Simulation summary

Compound, Space group, System, Method, Remark, Result, measured
K₂HgBiF₆, "Fm3̄m, #225", same cell size and shape as Rb₂HgBiF₆, revTPSS, -, theoretical band gap E_g 0.00 eV, -
In₄GaN₂As₃, "R3m, #160", -, DFT-PBEsol, -, formation energy per atom 0.13 eV/atom, -
Li2H2SeO5, P21, "-2.4% uniaxial strain along [001], other dimensions held", DFT-PBEsol, -, E(ε) − E(0) 1.462 meV per atom; uniaxial stress (tension positive) -1.158 GPa, -
BiFe₂SbO₆, "Cm, #8", (100) in-plane biaxial strain of +2%, SevenNet-0 (machine-learned potential), -, atomic volume 14.7 Å3/atom, -
spinel magnesium orthosilicate, -, -, MS2, -, atomic volume 9.3 Å3/atom, volume 9.36 Å³/atom (diffraction)
BaPbZr₂O₆, "P4/mmm, #123", -, DFT (LDA), doubtful, orientationally averaged effective hole mass (harmonic average) 1.496 m_e, -
GeCdS₂, "P4/mmm, #123", -, DFT (LDA), -, mean density of states in a window of roughly ±0.2 eV centred on E_F 0.088 states/eV per atom, -
InAlO₃, "R3c, #161", (0001) in-plane biaxial strain of -1%, DFT-PBE, -, E(ε) − E(0) 3.138 meV per atom; mean in-plane normal stress in the tension-positive convention -4.539 GPa, -
CaCrSi₂O₇, "Cmcm, #63", -, PBE+U, -, net magnetization 0.18 μB per atom, -
Ga₂NCl, "P6̄m2, #187", -, r²SCAN0, -, theoretical E_g^dir 1.896 eV, -
wurtzite zinc oxide, "P6₃mc, #186", +1.6% [11̄00] uniaxial strain, MACE-MPA-0 (machine-learned potential), -, E(ε) − E(0) 1.126 meV per atom; uniaxial stress (tension positive) 1.828 GPa, -
TiZnGa2, P4/mmm, +0.5% uniaxial strain along [001], DFT-PBE, -, strain averaged over the two transverse directions -0.113 %, -
InGa3S4, P3m1, -1% biaxial strain in the (0001) plane, vdW-DF-cx, -, orientationally averaged effective hole mass (harmonic average) 0.440 m_e, -
AlGa2N3, P3m1, -, DFT-PBE, -, formation energy per atom -0.74 eV/atom, -
FeCoO₄, -, free-standing 2D crystal, DFT-PBEsol, -, work function Φ 7.44 eV, -
Sn3S2Se4, -, sheet, DFT-HSE06, doubtful, ionisation energy 6.49 eV, -